CaCl2 [P42/nmc] | r²SCAN+rVV10 | crystal density: 2.49 g cm⁻³ | energy relative to competing phases: 41 meV/atom | crystal binding energy relative to isolated atoms: 4.38 eV per atom [experiment: CaCl2 (Pnnm): density = 2.15 g/cm³ (given as specific gravity), cohesive energy = 4.23 eV per atom]
CsCl-type ScCd | DFT-PBEsol | thermal pressure coefficient at 300 K (PBEsol): 2.81 MPa/K | absolute value of the thermal pressure coefficient at 300 K (PBEsol): 2.81 MPa/K
KScH2O [P4/mmm] | DFT (r2SCAN) (remark: without LO-TO splitting) | top zone-centre optical mode: 1224 cm^-1
rhenium(VI) oxide [Cmcm, no. 63] | DFT (r2SCAN) | ρ<sub>ph</sub>(300 K) along the most conductive axis: 8.48 μΩ cm | ratio of the resistivity along the least conductive direction to that along the most conductive: 104.69 | ρ<sub>ph</sub>(77 K) from Ziman's formula with r2SCAN: 2.49 μΩ cm | phonon-limited (1/ρ)(dρ/dT) at T = 300 K from r2SCAN: 0.445 % per K | Drude momentum relaxation time at T = 300 K calculated with r²SCAN: 16.0 fs | Drude plasma frequency calculated with r2SCAN: 3.60 eV [experiment: ReO3 (Pm-3m): plasma energy = 5.5 eV]
LiLa<sub>3</sub>Sb<sub>2</sub>Te<sub>2</sub> [P4/mmm, no. 123] | a learned potential, quasi-harmonic to first order, on a structure that the potential relaxed and DFT didn't | α<sub>L</sub> (directional avg., 300 K, ML potential): 11.4 ppm/°C | linear thermal expansivity α averaged over 300–1000 K with a machine-learned force field: 11.6 ppm/°C | MLIP-predicted mode-averaged Gruneisen parameter at T = 300 K: 1.47 | thermal pressure coefficient at 300 K from a machine-learning potential: 1.80 MPa/K | MLIP-predicted coefficient of thermal expansion α<sub>a</sub> at 300 K: 10.8 ppm/°C | linear thermal expansion coefficient along the b axis at 300 K from a machine-learned potential: 10.8 ppm/°C
NaPtSb (sodium platinum antimonide) [F-43m, no. 216] | DFT (r2SCAN) | spectral width of the hyperbolic region: 0.00 eV | C* (CIE L*C*h): 36 | color coordinate L*: 84 | colour coordinate a*: 1 | b* component in CIE L*a*b* color space: 36 | minimum ħω_p over polarizations: 6.30 eV
SrHgGeSe<sub>4</sub> [Ama2, no. 40], temperature: 300 | Boltzmann equation in PET-MAD, on a structure that the potential relaxed and DFT didn't | mean phonon thermal conductivity κ<sub>ph</sub> at 300 K from the Peierls-Boltzmann equation with a learned interatomic potential: 0.55 W m⁻¹ K⁻¹ | κ<sub>L</sub> along the highest-κ<sub>L</sub> direction (BTE, MLIP, 300 K): 0.63 W m⁻¹ K⁻¹ | LTC in the most thermally resistive direction at 300 K from the phonon Boltzmann equation with MLIP force constants: 0.48 W m⁻¹ K⁻¹ | ratio of largest to smallest principal lattice thermal conductivity at 300 K from the phonon Boltzmann equation with a machine-learnt potential: 1.30 | average isotopically pure lattice thermal conductivity at 300 K (BTE, machine-learning potential): 0.55 W m⁻¹ K⁻¹ | MLIP-BTE average phonon linewidth normalized by frequency at 300 K: 6.0 %
Pd<sub>2</sub>SbPo [P-6m2, no. 187] | r²SCAN, from the optical spectrum | intraband plasma frequency: 6.08 eV